DFT results

At the GFN1-xTB (tight binding) level, germanium shows a GH of 33.34 GPa, a Hill Young's modulus EH of 86.22 GPa, an elastic modulus C11 of 104.5 GPa, an elastic modulus C12 of 51.88 GPa, an elastic modulus C44 of 39.04 GPa and a Poisson's ratio (Hill) of 0.293. In the lab, it shows a shear modulus of 52 GPa (300 K), a Young's modulus of 130.3 GPa (298 K, quasi-isotropic), a C11 of 128.8 GPa (300 K), a C12 of 48.26 GPa (diamond, single crystal, 298 K), a C44 of 68 GPa (diamond, 300 K) and a Poisson's ratio of 0.28.

At the PET-OMat-S (machine-learned potential) level, GaYN₂ (P3m1) shows a GH of 32.87 GPa, a Hill Young's modulus EH of 90.39 GPa, an elastic modulus C11 of 169.9 GPa, an elastic modulus C12 of 92.28 GPa, an elastic modulus C13 of 97.67 GPa and an elastic modulus C33 of 171.9 GPa.

According to GGA-PBE, InGa2AlSb4 (Cm) (remark: doubtful) has a GH of 24.94 GPa, a Hill Young's modulus EH of 62.61 GPa, a Poisson's ratio (Hill) of 0.255, a Vickers hardness predicted by an empirical model of 3.766 GPa, a longitudinal acoustic velocity (polycrystalline average) of 3.901 km s⁻¹ and an aggregate shear-wave velocity VS of 2.236 km s⁻¹.

According to SevenNet-0 (machine-learned potential), Sn₂ZnMgO₆ (R3) has a GH of 51.11 GPa, a Hill Young's modulus EH of 137.0 GPa, an elastic modulus C11 of 254.9 GPa, an elastic modulus C12 of 124.8 GPa, an elastic modulus C13 of 88.90 GPa and an elastic modulus C33 of 194.0 GPa.

According to GFN1-xTB (tight binding), Al₂GaPAs₂ (I4̄m2) has a GH of 32.52 GPa, a Hill Young's modulus EH of 83.57 GPa, an elastic modulus C11 of 116.0 GPa, an elastic modulus C12 of 29.67 GPa, an elastic modulus C13 of 50.14 GPa and an elastic modulus C33 of 91.24 GPa.

According to EAM (force field), NiCo₂Fe (P6̄m2) has a GH of 56.66 GPa, a Hill Young's modulus EH of 152.6 GPa, an elastic modulus C11 of 247.3 GPa, an elastic modulus C12 of 157.6 GPa, an elastic modulus C13 of 94.07 GPa and an elastic modulus C33 of 306.3 GPa.

At the MACE-MPA-0 (machine-learned potential) level, Nb₂Mo₄N₃ (C2/m) shows a GH of 69.89 GPa, a Hill Young's modulus EH of 193.0 GPa, a Poisson's ratio (Hill) of 0.381, a longitudinal acoustic velocity (polycrystalline average) of 6.400 km s⁻¹, an aggregate shear-wave velocity VS of 2.807 km s⁻¹ and a ΘD (elastic) of 404.2 K.

At the GGA-PBEsol level, wurtzite CdSe (P63mc) shows a GH of 14.81 GPa, a Hill Young's modulus EH of 40.60 GPa, an elastic modulus C11 of 73.00 GPa, an elastic modulus C12 of 44.56 GPa and an elastic modulus C13 of 38.03 GPa. Experimentally, CdSe (P63mc) has a shear modulus of 15.3 GPa, a Young's modulus of 42 GPa, a C11 of 74.1 GPa (hexagonal, single crystal, 298 K), a C12 of 45.16 GPa (hexagonal, single crystal, 298 K) and a C13 of 39.3 GPa (single crystal, 298 K).

At the PET-OMAD-S (machine-learned potential) level, InB3P4 (P-43m) shows a GH of 70.71 GPa, a Hill Young's modulus EH of 178.6 GPa, an elastic modulus C11 of 202.3 GPa, an elastic modulus C12 of 86.91 GPa, an elastic modulus C44 of 80.98 GPa and a Poisson's ratio (Hill) of 0.263.

According to GFN1-xTB (tight binding), AlGa₂In₃P₆ (Cm) has a GH of 31.79 GPa, a Hill Young's modulus EH of 82.86 GPa, a Poisson's ratio (Hill) of 0.303, a Vickers hardness predicted by an empirical model of 4.800 GPa, a longitudinal acoustic velocity (polycrystalline average) of 5.289 km s⁻¹ and an aggregate shear-wave velocity VS of 2.810 km s⁻¹.

At the vdW-DF level, PtCs₂H₆ (Fm3̄m) shows a GH of 5.54 GPa, a Hill Young's modulus EH of 14.69 GPa, an elastic modulus C11 of 21.55 GPa, an elastic modulus C12 of 10.25 GPa and an elastic modulus C44 of 5.47 GPa.

At the MACE-MPA-0+D3(BJ) (machine-learned potential) level, Al₂GaAs₂Sb (Imm2) shows a GH of 31.30 GPa and a Hill Young's modulus EH of 82.09 GPa.

At the MACE-MPA-0 (machine-learned potential) level, ScMnCo (Amm2) shows a GH of 51.70 GPa, a Hill Young's modulus EH of 137.5 GPa, a Poisson's ratio (Hill) of 0.330, a longitudinal acoustic velocity (polycrystalline average) of 5.672 km s⁻¹, an aggregate shear-wave velocity VS of 2.858 km s⁻¹ and a ΘD (elastic) of 396.9 K.

At the PET-MAD-S 1.6 (machine-learned potential) level, marcasite-type iron diselenide shows a GH of 90.79 GPa, a Hill Young's modulus EH of 216.3 GPa, a Poisson's ratio (Hill) of 0.191, a longitudinal acoustic velocity (polycrystalline average) of 5.765 km s⁻¹, an aggregate shear-wave velocity VS of 3.562 km s⁻¹ and a ΘD (elastic) of 459.1 K. When it is measured, the Debye temperature is 366 K (calorimetric, near 0 K, from T^3 law).

According to PBEsol+SOC, Cu2O (Pn-3m) has a GH of 5.46 GPa, a Hill Young's modulus EH of 16.16 GPa, an elastic modulus C11 of 142.1 GPa, an elastic modulus C12 of 125.5 GPa and an elastic modulus C44 of 4.09 GPa. As measured, it has a shear modulus of 10.35 GPa (Cu2O type, Hill average from single-crystal elastic constants, ultrasonic pulse), a Young's modulus of 30.12 GPa (cuprite), a C11 of 121 GPa (cuprite, simple cubic, quoted earlier experiment), a C12 of 105 GPa (cuprite, simple cubic, quoted earlier experiment) and a C44 of 10.9 GPa (4 K, ultrasonic pulse echo).

At the MACE-MPA-0 (machine-learned potential) level, Ru₂K₃OBr₁₀ (I4/mmm) shows a GH of 6.28 GPa, a Hill Young's modulus EH of 16.40 GPa, an elastic modulus C11 of 22.21 GPa, an elastic modulus C12 of 7.65 GPa, an elastic modulus C13 of 11.41 GPa and an elastic modulus C33 of 22.74 GPa.